Compound & Space group & System & Functional & Remark & Result & measured \\
\hline
Tl$_2$SiCl$_6$ & Fm$\bar{3}$m & - & N12 & doubtful & m$_h$* (harmonic average over directions) 1.277 m_0 & - \\
Ti$_3$TeSe$_5$ & P31m & - & HSE06+D3(BJ) & - & DOS near E$_F$ (about ±0.2 eV) 0.189 states/eV per atom & - \\
Cu1 Li2 Rb1 S2 & I4/mmm & - & PBEsol & - & elastic tensor component C$_{44}$ -2.61 GPa & - \\
InGa$_2$AlO$_6$ & P1 & - & MACE-MPA-0 (machine-learned potential) & - & Voigt–Reuss–Hill shear modulus 70.04 GPa; isotropic Young's modulus in the Voigt–Reuss–Hill (VRH) scheme 184.2 GPa; highest zone-center phonon frequency of the computed cell 713.9 cm-1; ΔE$_{mix}$ vs. R$\bar{3}$ In$_3$AlO$_6$ and R$\bar{3}$ Ga$_3$AlO$_6$ 24.42 meV atom⁻¹; ν$_{VRH}$ 0.315; longitudinal sound speed in the polycrystalline material 6.669 km/s & - \\
MgRuGa & Pmmm & - & SCAN & - & mean atomic volume 17.7 Å³/atom & - \\
YBiO4 & I41/amd & - & MACE-MPA-0 (machine-learned potential) & doubtful: the cell is unstable against strain in DFT & Voigt–Reuss–Hill shear modulus 29.63 GPa; isotropic Young's modulus in the Voigt–Reuss–Hill (VRH) scheme 80.75 GPa; elastic tensor component C$_{11}$ 136.4 GPa; elastic tensor component C$_{12}$ 52.95 GPa; elastic tensor component C$_{13}$ 79.28 GPa; elastic tensor component C$_{33}$ 227.6 GPa & - \\
Pb$_5$SnTe$_6$ & C2/m & under biaxial strain of +2.25% in the (100) plane, other dimensions fixed & PET-MAD-S 1.6 (machine-learned potential) & without LO-TO splitting & highest Γ-point phonon frequency 100 cm-1 & - \\
Ga4AlAs3Sb2 & R3m & -1.2% biaxial strain in the (10-10) plane & r2SCAN & - & c-axis length 50.09 Å; ρ 5.196 g cm⁻³; nearest-neighbor distance averaged over all atoms 2.485 Å; min. Sb–1NN distance 2.569 Å; longest Sb–neighbour distance in the first coordination sphere 2.627 Å; (10$\bar{1}$0) out-of-plane strain 0.711 % & - \\
antiperovskite La$_3$InO & - & under 0.5 GPa & HSE06 & - & mean atomic volume 26.0 Å³/atom & - \\
cubic ZnSe & - & - & optB88-vdW & - & mean atomic volume 23.8 Å³/atom & volume = 22.55 Å³/atom (diffraction) \\
Zr2Cu2GeSiAs2 & P-4m2 & - & MN12-SX & - & calculated VBM–CBM gap 0.00 eV & - \\
CuH$_2$N & P$\bar{4}$2$_1$m & - & rVV10 & - & DOS near E$_F$ (about ±0.2 eV) 0.334 states/eV per atom & - \\